r2SCAN gives GeSi4C5 (R3m) (at 1 GPa) a theoretical band gap of 0.00 eV. r2SCAN predicts that TaNb2CN2 (Imm2) (+1.5% biaxial strain in the (001) plane) has a theoretical band gap of 0.00 eV. GW (G₀W₀@PBE) predicts that titanium orthosilicate (TiSiO4) (F-43m, cubic) has a theoretical band gap of 7.10 eV. HSE06@PBE predicts that a sheet of Ga6TeSe2S3 (+1.6% uniaxial strain along a shortest lattice vector, other dimensions held) has a theoretical band gap of 2.50 eV. PBEsol predicts that rock-salt RbCl (Fm-3m) has a theoretical band gap of 4.90 eV. When it is measured, the band gap is 8.2 eV (rocksalt, 80 K, direct, Γ15(3/2)-Γ1 interband threshold, optical absorption). LAK predicts that In2SbBi (P4mm, tetragonal) (under an applied pressure of 3 GPa) has a theoretical band gap of 0.00 eV. PBEsol predicts that Ga2AlP3 (C222, orthorhombic) has a theoretical band gap of 1.54 eV. LDA (VWN) predicts that Mg3Sb2 (P-3m1) (-0.8% uniaxial strain along [0001]) has a theoretical band gap of 0.00 eV. In experiments on unstrained Mg3Sb2 (P-3m1), the band gap is 0.8 eV. SCAN predicts that SnGe2SiO8 (P2) has a theoretical band gap of 2.36 eV. PBE+U predicts that CdCoF4 (Cmmm, orthorhombic) has a theoretical band gap of 2.09 eV. r2SCAN+rVV10 gives InGaNBi (P3m1, trigonal) a theoretical band gap of 0.00 eV. PBE predicts that KBSi2O6 (P212121) (at 1.5 GPa) has a theoretical band gap of 5.67 eV. PBE gives SnCSi2O8 (C2, monoclinic) (ε_biax = -1.5% in the (001) plane) a theoretical band gap of 2.91 eV. PBE0 predicts that LaScAl2O6 (P-3m1, trigonal) (ε_biax = +1% in the (10-10) plane) has a theoretical band gap of 5.75 eV. r2SCAN predicts that ScCuCr2S4 (P4/mmm, tetragonal) (under an applied pressure of 5 GPa) has a theoretical band gap of 0.00 eV. rVV10 predicts that GeS (F-43m) has a theoretical band gap of 0.00 eV. When GeS (Pnma) is measured, the band gap is 1.59 eV (single crystal, room-temperature absorption). BLYP gives CdSiMoO6 (P312, trigonal) (+2.4% [1-100] uniaxial strain) a theoretical band gap of 1.68 eV. rev-vdW-DF2 gives Ni3Cu3Sn2 (Pm, monoclinic) (+1% [100] uniaxial strain) a theoretical band gap of 0.00 eV. PW91 predicts that AuGaTe2 (R3m, rhombohedral) (in the AuInTe2 lattice) has a theoretical band gap of 0.00 eV. r2SCAN gives hafnium silicate (HfSiO4) (Pmma, orthorhombic) a theoretical band gap of 4.81 eV. In the lab, HfSiO4 (amorphous) shows a band gap of 6.0 eV. HSE06@PBE predicts that Ba2Hf7S16 (R-3, rhombohedral) has a theoretical band gap of 2.58 eV. PBEsol predicts that CuCoAl2 (Fm-3m, cubic) has a theoretical band gap of 0.00 eV. AM05 predicts that Ge3Si (P-3m1) has a theoretical band gap of 0.18 eV. r2SCAN+rVV10 gives Hf3As2S3 (P-62m) a theoretical band gap of 0.00 eV. PBE predicts that MnFePd6 (Fm-3m) (+1.5% biaxial strain in the (001) plane) has a theoretical band gap of 0.00 eV. PBEsol predicts that BaPbZrHfO6 (Pmmm, orthorhombic) (in the BaPbZrTiO6 lattice) has a theoretical band gap of 3.50 eV. rVV10 gives SnPtS4 (P-3m1, trigonal) a theoretical band gap of 0.54 eV. PBEsol predicts that Ga4Al2SbPAs4 (C2) (+2% biaxial strain in the (001) plane, other dimensions held) has a theoretical band gap of 0.36 eV. rev-vdW-DF2 predicts that FeNiCl4 (C2/m, monoclinic) (-1.6% [010] uniaxial strain) has a theoretical band gap of 0.00 eV. rev-vdW-DF2 predicts that CuPt-ordered InAlP2 (R3m) (+2.25% uniaxial strain along [11-20], other dimensions held) has a theoretical band gap of 1.17 eV. Experiment gives Al0.5In0.5P (alloy, F-43m) a smallest direct gap of 2.61 eV (film, 6e+17 carriers per cm³, p-type cladding layer in laser structure, photoreflectance). HSE06@PBE gives rock salt gallium nitride a theoretical band gap of 1.40 eV. In the lab, GaN (2H, P63mc) shows a band gap of 3.39 eV (300 K). HSE06 gives Pb2ZrHfO6 (P4/mmm, tetragonal) (in the Pb2ZrTiO6 lattice) a theoretical band gap of 3.40 eV.